Crystal & Symmetry & Theory & Remark & Result & experiment \\
\hline
BeTiIrAl & F$\bar{4}$3m & PET-OMat-S (machine-learned potential) & - & shear modulus (Hill average) 68.20 GPa; Young's modulus (Hill average) 181.3 GPa; elastic constant C11 214.7 GPa; elastic constant C12 158.1 GPa; elastic constant C44 121.2 GPa; Poisson's ratio (Hill average) 0.329 & - \\
LuCuO$_{2}$ & P6$_{3}$/mmc & r²SCAN & - & shear modulus (Hill average) 40.43 GPa; Young's modulus (Hill average) 110.6 GPa; elastic constant C11 209.0 GPa; elastic constant C12 71.11 GPa; elastic constant C13 101.2 GPa & - \\
RbTlZn$_{2}$P$_{2}$ & P$\bar{3}$m1 & GGA-PBEsol & - & shear modulus (Hill average) 27.41 GPa; Young's modulus (Hill average) 68.16 GPa; elastic constant C11 114.8 GPa; elastic constant C12 39.48 GPa; elastic constant C13 17.23 GPa & - \\
NaZnCoH$_{6}$ & P312 & SevenNet-0+D3(BJ) (machine-learned potential) & - & shear modulus (Hill average) 15.48 GPa; Young's modulus (Hill average) 41.43 GPa; elastic constant C11 78.11 GPa; elastic constant C12 52.05 GPa; elastic constant C13 17.18 GPa; elastic constant C33 66.17 GPa & - \\
FePdNi & Ama2 & EAM (force field) & doubtful: it relaxed to a cell whose proportions differ from the given one's by over 8% & shear modulus (Hill average) 40.02 GPa; Young's modulus (Hill average) 110.6 GPa; energy relative to the Amm2 structure -0.86 meV/atom; Poisson's ratio (Hill average) 0.382; longitudinal speed of sound in a polycrystal 4.638 km/s; transverse speed of sound in a polycrystal 2.027 km/s & - \\
PtPdZnGa & P4mm & PET-OMAD-S (machine-learned potential) & - & shear modulus (Hill average) 48.02 GPa; Young's modulus (Hill average) 131.3 GPa; elastic constant C11 237.4 GPa; elastic constant C12 118.8 GPa; elastic constant C13 145.9 GPa; elastic constant C33 191.9 GPa & - \\
MnTe & P63/mmc & CHGNet 0.3.0 (machine-learned potential) & not the ground state & shear modulus (Hill average) 20.95 GPa; Young's modulus (Hill average) 56.12 GPa; elastic constant C11 77.55 GPa; elastic constant C12 55.86 GPa; elastic constant C13 45.89 GPa; elastic constant C33 75.79 GPa & MnTe (F-43m): Young's modulus = 34 GPa (film, nanoindentation on the) \\
Cd$_{3}$Hg$_{3}$SSe$_{5}$ & P3m1 & PET-OMat-S+D3(BJ) (machine-learned potential) & - & shear modulus (Hill average) 13.54 GPa; Young's modulus (Hill average) 37.22 GPa; elastic constant C11 67.06 GPa; elastic constant C12 42.40 GPa; elastic constant C13 36.07 GPa; elastic constant C33 80.83 GPa & - \\
ordered Mg$_{0.75}$Hg$_{0.25}$S & Pmm2 & PET-OMat-S (machine-learned potential) & - & shear modulus (Hill average) 18.56 GPa; Young's modulus (Hill average) 49.90 GPa; Poisson's ratio (Hill average) 0.344; longitudinal speed of sound in a polycrystal 4.740 km/s; transverse speed of sound in a polycrystal 2.311 km/s; elastic Debye temperature 268.0 K & - \\
FePt$_{6}$Pd & P4/mmm & EAM (force field) & - & shear modulus (Hill average) 70.44 GPa; Young's modulus (Hill average) 195.0 GPa; elastic constant C11 352.3 GPa; elastic constant C12 252.8 GPa; elastic constant C13 246.4 GPa; elastic constant C33 327.8 GPa & - \\
KBaAs & P$\bar{6}$2m & GGA-PBEsol & - & shear modulus (Hill average) 14.38 GPa; Young's modulus (Hill average) 36.73 GPa; elastic constant C11 44.75 GPa; elastic constant C12 20.95 GPa; elastic constant C13 15.63 GPa & - \\
KCuIn$_{2}$Se$_{4}$ & I$\bar{4}$2m & MACE-MPA-0 (machine-learned potential) & - & shear modulus (Hill average) 6.41 GPa; Young's modulus (Hill average) 18.17 GPa; elastic constant C11 45.15 GPa; elastic constant C12 33.77 GPa; elastic constant C13 32.37 GPa; elastic constant C33 43.16 GPa & - \\
V$_{2}$GaSi & P6$_{3}$/mmc & PET-OMAD-S (machine-learned potential) & - & shear modulus (Hill average) 71.16 GPa; Young's modulus (Hill average) 180.3 GPa; elastic constant C11 188.8 GPa; elastic constant C12 63.47 GPa; elastic constant C13 123.1 GPa; elastic constant C33 188.9 GPa & - \\
Mg4Ta2Pd3Pt3 & P4/mmm & PET-OMat-S (machine-learned potential) & - & shear modulus (Hill average) 51.08 GPa; Young's modulus (Hill average) 134.8 GPa; elastic constant C11 174.3 GPa; elastic constant C12 84.37 GPa; elastic constant C13 112.6 GPa; elastic constant C33 158.1 GPa & - \\
Nb$_{7}$Co & Pm$\bar{3}$ & MACE-MPA-0 (machine-learned potential) & - & shear modulus (Hill average) 40.53 GPa; Young's modulus (Hill average) 112.5 GPa; elastic constant C11 254.2 GPa; elastic constant C12 122.7 GPa; elastic constant C44 29.01 GPa; Poisson's ratio (Hill average) 0.387 & - \\
ZnCuAg$_{3}$ & Cm & PET-MAD-S 1.6 (machine-learned potential) & - & shear modulus (Hill average) 28.21 GPa; Young's modulus (Hill average) 77.10 GPa; Poisson's ratio (Hill average) 0.367; longitudinal speed of sound in a polycrystal 3.717 km/s; transverse speed of sound in a polycrystal 1.706 km/s; elastic Debye temperature 229.5 K & - \\